According to GGA-PBEsol, a freestanding sheet of SSeSnZn (-1% in-plane uniaxial strain perpendicular to the shortest lattice vector) has a lattice parameter a of 3.935 Å, a lattice constant b of 4.546 Å, an average nearest-neighbor distance ⟨dNN⟩ of 2.403 Å, a z_max − z_min of the atomic positions of 2.620 Å, a minimum first-shell coordination distance d_min of S of 2.280 Å and a maximum first-shell bond length around sulfur of 2.280 Å.
According to GGA-PBE, MgO6Zn5 (space group P3m1) has a V/N of 12 A^3/atom.
According to GGA-PBEsol, a freestanding sheet of tin diselenide (SnSe2) (both in-plane lattice constants changed by +6%) has an electron affinity of 5.5 eV.
According to GGA-PBEsol, AsK2O6Ta (space group Fm-3m) has a static εr of 28.
As measured, unstrained YFe3 (PuNi3 type, R-3m) has a = 5.133, c = 24.6 Å. At the GGA-PBE level, YFe3 (space group R-3m) (-0.8% biaxial strain in the (0001) plane) shows a lattice parameter a of 5.049 Å, a c-axis length of 24.38 Å, a crystal density of 7.119 g cm⁻³, an average nearest-neighbor distance ⟨dNN⟩ of 2.572 Å, a minimum first-shell coordination distance d_min of Fe of 2.445 Å and a maximum first-shell bond length around iron of 2.540 Å.
According to HSE06@PBE, HZO (HfZrO4) (space group P-4m2) has a calculated band gap of 6.3 eV.
According to GGA-PBE, Au4AgIn2Sn (space group Pmm2) (remark: doubtful: it includes the strain energy of another functional's geometry) has an E_form of -0.1 eV/atom.
At the AM05 level, S4SnTi (space group P-3m1) (+1.6% equibiaxial strain in (0001)) shows a calculated band gap of 0.2 eV.
At the GGA-PBE level, α-titanium (-2.4% (0001) biaxial strain, out-of-plane dimension fixed) shows a density of states N(E) averaged over approximately EF ± 0.2 eV of 1.051 states/eV per atom, a mean Fermi velocity ⟨vF⟩ of 2.760 10⁵ m/s and an average in-plane stress (σxx + σyy)/2 (tensile > 0) of -6.863 GPa.
At the GGA-PBEsol level, GeHgSe2 (space group Pmn21) shows a reciprocal of the direction-averaged inverse hole effective mass of 0.310 m_e.
At the PBE+U level, CaF7Na2V (space group Imma) shows a largest single-site spin moment (m_max) of 1.890 Bohr magnetons.
At the GGA-PBE level, NbO4W (space group Cmmm) (-0.8% equibiaxial strain in (001)) shows a ΔE vs. the undeformed cell of 2.469 meV atom⁻¹ and an average in-plane stress (σxx + σyy)/2 (tensile > 0) of -4.059 GPa.
According to PET-OMAD-S (machine-learned potential), Al3As3In2P2 (space group Cm) (+2.4% [001] uniaxial strain, lateral dimensions fixed) has a ΔE vs. the undeformed cell of 5.072 meV atom⁻¹ and a uniaxial stress (+ tensile, − compressive) of 2.837 GPa.
At the GGA-PBEsol level, Cs2LiInCl4 (space group P4mm) shows an E_form of -1.7 eV/atom.
At the PET-OMAD-S (machine-learned potential) level, Ag2PbPBr (space group Cmmm) shows a V/N of 24 A^3/atom.
In experiments on MgZnO2 (alloy, P63mc), the band gap is 4.5 eV (film). At the GW (G0W0@PBE) level, MgZnO2 (space group P3m1) (-1.5% biaxial strain in the (0001) plane) shows a calculated minimum direct band gap of 3.438 eV.
At the GGA-PBE level, As3Ga4Sb (space group P3m1) shows a V/N of 25 A^3/atom.
Experiment gives LuH2 (Fm-3m) a volume of 10.62 Å³/atom (diffraction). At the DFT-LDA level, cubic lutetium dihydride shows a V/N of 10 A^3/atom.
According to vdW-DF-cx, CoIrMnSi (space group F-43m) has a mean Fermi velocity ⟨vF⟩ of 5.694 10⁵ m/s and a largest single-site spin moment (m_max) of 3.240 Bohr magnetons.
In the lab, InSb (P63mc) shows a = 4.571, c = 7.522 Å (nanostructure, X-ray diffraction). In the lab, InSb (zincblende, F-43m) shows a density of 5.7751 g/cm³ (300 K). At the GGA-PBE level, wurtzite indium antimonide shows a lattice parameter a of 4.661 Å, a c-axis length of 7.670 Å, a crystal density of 5.444 g cm⁻³ and an average nearest-neighbor distance ⟨dNN⟩ of 2.859 Å.
At the GGA-PBEsol level, AlGa2P2Sb (space group P3m1) shows a bulk modulus B0 of 70 GPa.
At the GGA-PBEsol level, Ag2NiGeO4 (space group Pmm2) (+2% biaxial strain in the (001) plane) shows a total magnetic moment per atom of 0.1 Bohr magnetons per atom.
According to GGA-PBEsol, Ge2O6TiZr (space group I4mm) has a V/N of 13 A^3/atom.
According to r²SCAN+D3(BJ)-ATM, ZrSiC2 (space group P3m1) (-1.6% biaxial strain in the (0001) plane) (remark: doubtful) has an average electronic part of the relative permittivity of 13.18 and an isotropically averaged refractive index n(λ → ∞) of 3.631.